Task: estimate the PET-MAD-S 1.6 (machine-learned potential) result for AuAlS2 [P42/m].
Answer: elastic constant C44 6.69 GPa, νH 0.252, longitudinal wave speed cL in a polycrystal 2.272 km/s, polycrystalline transverse sound velocity 1.308 km/s and θD from the mean sound velocity 145.4 K

Task: estimate the HSE06@PBE result for MgZnW2O8 [P2, No. 3].
Answer: calculated band gap Eg 4.97 eV

Task: estimate the AM05 result for PbMnWO6 [P312, No. 149] (parallel spins).
Answer: maximum atom-resolved spin moment 2.617 Bohr magnetons

Q: What does OFR2 give for Mg3ScTe4 [Cmmm] (on the lattice of Mg3YTe4)?
A: The D(E) averaged from about 0.2 eV below to about 0.2 eV above EF is 0.573 states/eV per atom.

Task: estimate the GGA-PBEsol result for CePt [Pm-3m, No. 221].
Answer: atomic volume 21.5 Å³/atom
When CePt (Cmcm) is measured, the volume is 23.78 Å³/atom (diffraction).

Q: What does r²SCAN+D3(BJ) give for C11H12FIN4O3 [P1, No. 1]?
A: The calculated lowest direct band-gap energy E_dir is 3.301 eV.

Task: estimate the vdW-DF-cx result for BaCu2S2 [I4/mmm, No. 139] (under uniaxial strain of -1.5% in the [110] direction).
Answer: calculated lowest direct band-gap energy E_dir 0.422 eV
Measurements on unstrained BaCu2S2 (α, Pnma) find a band gap of 2.3 eV.

Task: estimate the HISS result for C8H12 [C2/c, No. 15] (under 2 GPa) (remark: doubtful).
Answer: effective mass of electrons 1.20 mₑ